Computed values

Sr2Zn2In2Cd3Ga [C2]; PET-OMat-S (machine-learned potential) (remark: doubtful: it relaxed to a cell whose proportions differ from the given one's by over 8%); E_form: -0.28 eV atom⁻¹
AgYTe2 [No. 160]; vdW-DF-cx; lowest zone-centre optic mode frequency (negative when imaginary): 41.54 cm-1
Ge2N2O [No. 36], +3% uniaxial strain along [010]; DFT (PBEsol); average volume per atom: 14.1 Å³ per atom; vs measured: unstrained Ge2N2O (Cmc21): volume 13.68 Å³/atom (diffraction)
ZnHfO3 [No. 161]; PET-OMAD-S+D3(BJ) (machine-learned potential); average volume per atom: 11.2 Å³ per atom
Fe3Ni3Sb2As [P-6]; r2SCAN meta-GGA (remark: not the ground state); average volume per atom: 14.8 Å³ per atom
SrCuP [F-43m]; HSE06 hybrid DFT; E_form: -0.52 eV atom⁻¹
K2MgGeSe4 [No. 121]; r2SCAN+rVV10; average volume per atom: 26.4 Å³ per atom
YAlWS6 [No. 149]; DFT (PBEsol); average volume per atom: 20.8 Å³ per atom